* BCTSe in Ama2: r2SCAN+rVV10 E_form -0.87 eV/atom
* AlTa3N4 in Pm-3m: r2SCAN E_form -0.86 eV/atom
* Ca2(O2)F2 in C2/m: r2SCAN E_form -3.20 eV/atom
* Sc3Se in Cmcm: r2SCAN E_form -0.89 eV/atom
* Zn3SeS2 in Cc: HSE06 E_form -0.93 eV/atom
* orthorhombic CaZrO3 in Pnma: r2SCAN+rVV10 E_form -3.66 eV/atom [experiment: formation enthalpy = -1766.9 kJ/mol (perovskite, 298.15 K)]
* YOs2SiC in Cmcm: r2SCAN E_form -0.59 eV/atom
* MnFeGa in Pnma: r2SCAN E_form -0.16 eV/atom
* MgMoF6 in R-3: r2SCAN E_form -3.15 eV/atom
* CaPaF6 in Fm-3m: r2SCAN E_form -4.13 eV/atom
* TlWSbO6 in Ima2: r2SCAN+rVV10 E_form -1.87 eV/atom
* gallium(II) selenide in P-6m2: r2SCAN+rVV10 E_form -0.68 eV/atom [experiment: formation enthalpy = -159 kJ/mol (298 K)]
* Mg3ZnGa3 in C2/m: r2SCAN E_form -0.14 eV/atom
* GaTi8N4 in I4/m: r2SCAN E_form -1.38 eV/atom
* MnIr2 in I4/mmm: r2SCAN+rVV10 E_form -0.28 eV/atom
* Mg3MoO6 in R3: r2SCANh E_form -2.63 eV/atom
* Ni2PdSe2 in I4/mmm: r2SCAN E_form -0.28 eV/atom
* LaRhGe2 in Cmcm: r2SCAN E_form -0.94 eV/atom
* CaPdBi2 in P4/nmm: r2SCAN E_form -0.60 eV/atom
* strontium cobalt tungstate in C2/m: r2SCAN+U E_form -2.63 eV/atom
* Ag3Te2S in Cmcm: r2SCAN+rVV10 E_form -0.02 eV/atom
* SrAgGe2 in Cmcm: r2SCAN E_form -0.38 eV/atom
* Ti6Ge5 in Ibam: r2SCAN E_form -0.71 eV/atom [experiment: formation enthalpy = -771.1 kJ/mol (powder, 298 K, Knudsen effusion mass spectrometry)]
* Zn2SiS4 in I-42m: r2SCANh E_form -0.92 eV/atom